MgZn3S3Se [R3m], ε_[1-100] = +1%, uniaxial; GGA-PBEsol; mean atomic volume: 20.9 Å³/atom
ZrHfO4 [I-4m2], (001) biaxial strain, ε = -1.5%; optB88-vdW (remark: doubtful); directionally averaged hole effective mass (harmonic mean): 2.175 m_e
CrNbC2 [P-6m2]; SCAN; electronic DOS in a window of about ±0.2 eV centered on the Fermi energy: 0.584 states/eV per atom; average Fermi velocity: 3.058 10⁵ m/s
HfTiS4 [P-4m2]; GGA-PBEsol; enthalpy of formation: -1.18 eV per atom
MgCd2ZnS4 [P3m1]; GGA-PBEsol; directionally averaged hole effective mass (harmonic mean): 0.432 m_e; VRH shear modulus G: 19.50 GPa; Hill-averaged Young's modulus: 53.05 GPa; stiffness matrix element C11: 88.92 GPa; stiffness matrix element C12: 51.48 GPa
Ag2BiSbO6 [R3]; DFT-LDA; enthalpy of formation: -1.06 eV per atom
Y3Sc2InN6 [P3m1]; GW (G0W0@PBEsol); calculated E_gap: 1.22 eV
Ga4NP3 [P-4m2], +6.75% shear deformation between [100] and [001]; r²SCAN; directionally averaged hole effective mass (harmonic mean): 0.235 m_e; elastic strain energy: 20.03 meV per atom; shear stress component: 5.358 GPa
RhPd [R-3m], (0001) biaxial strain, ε = +0.75%; GGA-PBEsol; ε⊥ (normal to the (0001) plane): -0.551 %
WMo3S8 [Imm2]; r²SCAN+rVV10; calculated E_gap: 0.88 eV
SiGe2N4 [P21/m], +4.5% shear strain between [001] and [010]; HSE06@PBE; calculated E_gap: 4.21 eV
PbS [P63mc]; rev-vdW-DF2; enthalpy of formation: -0.60 eV per atom [experimental value: PbS (Fm-3m): formation enthalpy -100.4 kJ/mol, or -0.5203 eV/atom (298 K)]
rhombohedral Al4C3 [R-3m], ε_[1-100] = +2.4%, uniaxial; revPBE+D3(BJ); directionally averaged hole effective mass (harmonic mean): 0.715 m_e
ScBa2Cu3O7 [Pmmm]; MACE-MPA-0 (machine-learned potential); mean atomic volume: 13.4 Å³/atom
V3PtSi4 [Pm]; GGA-PBE; electronic DOS in a window of about ±0.2 eV centered on the Fermi energy: 0.851 states/eV per atom; spin polarisation of the electronic states near the Fermi level: 8.14 %; largest local magnetic moment (spin contribution): 0.486 μB
Li2PbAl [P4/mmm]; GGA-PBE; enthalpy of formation: -0.15 eV per atom
MoSeTe, isolated sheet; GGA-PBE (remark: without LO-TO splitting); highest phonon wavenumber at q = 0 (without LO–TO splitting): 316 cm-1
ScYAl2O6 [P4/mmm]; r²SCAN+rVV10; calculated Eg (direct): 2.441 eV
NbTiSiGe [Pmmm], at 2.5 GPa; WC; electronic DOS in a window of about ±0.2 eV centered on the Fermi energy: 0.603 states/eV per atom; average Fermi velocity: 4.621 10⁵ m/s
Mg5S3SeTe [R3m]; GGA-PBE; electron band mass: 0.23 m_e
Cd2Re2O7 [Fd-3m]; GGA-PBEsol; electronic DOS in a window of about ±0.4 eV centered on the Fermi energy: 0.593 states/eV per atom; spin polarisation of the electronic states near the Fermi level: -4.43 %; largest local magnetic moment (spin contribution): 0.373 μB
MnSeTe [P21/c], ε_[001] = +2.4%, uniaxial; GGA-PBE; electronic DOS in a window of about ±0.4 eV centered on the Fermi energy: 0.637 states/eV per atom; spin polarisation of the electronic states near the Fermi level: 11.37 %; largest local magnetic moment (spin contribution): 3.438 μB
Zr4V4W3Re [C2/m]; PET-OMat-S (machine-learned potential); minimum optical phonon frequency ω_min at the Γ point (imaginary modes negative): 89.10 cm-1
PbSiBi2 [P3m1]; GGA-PBEsol; mass density: 8.200 g/cm^3; nearest-neighbor distance averaged over all atoms: 2.953 Å; lattice parameter along the a axis: 4.724 Å; unit-cell edge length c: 6.844 Å; Bi-site bond distance averaged over the first neighbor shell: 2.893 Å
AuZn3 [Pm-3m]; rSCAN; mean atomic volume: 14.9 Å³/atom [experimental value: AuZn3 (Pm-3n): volume 15.43 Å³/atom (diffraction)]
ZrPtAs2Cl2 [P2/m]; DFT-LDA (remark: doubtful); electronic DOS in a window of about ±0.2 eV centered on the Fermi energy: 0.329 states/eV per atom
Na2LiSbO4 [P-6m2], (0001) biaxial strain, ε = +0.5%; GGA-PBEsol (remark: without LO-TO splitting); highest phonon wavenumber at q = 0 (without LO–TO splitting): 790 cm-1
HfTi2SiO8 [C2/m], (001) biaxial strain, ε = -1%; GGA-PBE; maximum distance from Si to its first-shell neighbors: 1.923 Å; ε⊥ (normal to the (001) plane): 1.085 %
wurtzite AlSb, (0001) biaxial strain, ε = -4.5%; DFT-LDA; electron band mass: 0.26 m_e [experimental value: unstrained AlSb (F-43m): electron mass 0.3 m_e (approximate)]
ZrTiSi4 [C2/m], (100) biaxial strain, ε = +0.8%; vdW-DF-cx; calculated E_gap: 0.00 eV
Zn2SnSiO6 [R3]; rigid-ion Morse (force field); mean atomic volume: 10.1 Å³/atom
Ir2Pd2GeSi [P3m1]; PET-OMat-S (machine-learned potential); mean atomic volume: 15.3 Å³/atom